1. SnBi2S2Te2 (I-4m2, No. 119): DFT-LDA volume 28.3 A^3/atom
2. BiSb (P2/m, No. 10): DFT-LDA volume 32.2 A^3/atom
3. Ba2ZrSnO6 (P4/mmm, No. 123): SevenNet-0 (machine-learned potential) volume 15.1 A^3/atom
4. LaSbFe2O6 (R32, No. 155): PET-OMat-S (machine-learned potential) volume 12.3 A^3/atom
5. Mg3SbBi (P3m1, No. 156), under biaxial strain of -0.8% in the (0001) plane: MACE-MPA-0 (machine-learned potential) volume 27.7 A^3/atom
6. WTiSSe3 (P3m1), +2% biaxial strain in the (0001) plane: GFN1-xTB (tight binding) volume 18.8 A^3/atom
7. SrCaNi5Zn5 (Cmm2, No. 35): MACE-MPA-0 (machine-learned potential) volume 16.0 A^3/atom
8. Mg2CaHgO4 (R3m, No. 160), at 5 GPa: PBE+D3(BJ) volume 11.3 A^3/atom
9. Ca3Pb (Pm-3m, No. 221), +1.6% [001] uniaxial strain: DFT (PBE) volume 33.1 A^3/atom
10. VTiO4 (Cmmm, No. 65): r2SCAN meta-GGA volume 10.1 A^3/atom
11. Ca2ScNbO6 (Pmm2): DFT (PBEsol) volume 13.1 A^3/atom
12. Pd2NiGa (Pmm2): DFT (PBEsol) volume 13.4 A^3/atom
13. 2H-WSe2 (P63/mmc), +2% uniaxial strain along [1-100]: GFN1-xTB (tight binding) volume 19.1 A^3/atom; vs observed: unstrained WSe2 (P63/mmc): volume 20.26 Å³/atom (diffraction)
14. RuRh (P-3m1, No. 164): DFT (PBEsol) volume 13.5 A^3/atom
15. Y2TaNbO8 (P2), -1.5% uniaxial strain along [010]: DFT (PBE) volume 12.4 A^3/atom
16. Ga2AlSb3 (Cc, No. 9): PET-MAD-S 1.6+D3(BJ) (machine-learned potential) volume 28.6 A^3/atom
17. CrWB2 (Amm2, No. 38), under biaxial strain of +2.4% in the (100) plane: PET-OMat-S (machine-learned potential) volume 9.8 A^3/atom
18. In2CS (P3m1, No. 156): DFT (PBE) volume 21.4 A^3/atom
19. rutile VO2 (P42/mnm, No. 136): DFT (PBEsol) volume 9.7 A^3/atom; vs observed: volume 9.77 Å³/atom (diffraction)
20. SnBi2Te4 (I-4m2), -0.5% uniaxial strain along [001]: DFT (PBE) volume 35.7 A^3/atom
21. Ru, at 16 GPa: WC volume 12.9 A^3/atom; vs observed: Ru (P63/mmc) at ambient pressure: volume 13.55 Å³/atom (diffraction)
22. PbSi4CGe4 (R3m), at 3 GPa: DFT-LDA volume 18.9 A^3/atom
23. TeSe (P4/mmm, No. 123): DFT (PBEsol) volume 26.5 A^3/atom
24. LiGaAsCl (I212121, No. 24), under biaxial strain of -2% in the (010) plane: PET-MAD-S 1.6+D3(BJ) (machine-learned potential) volume 21.6 A^3/atom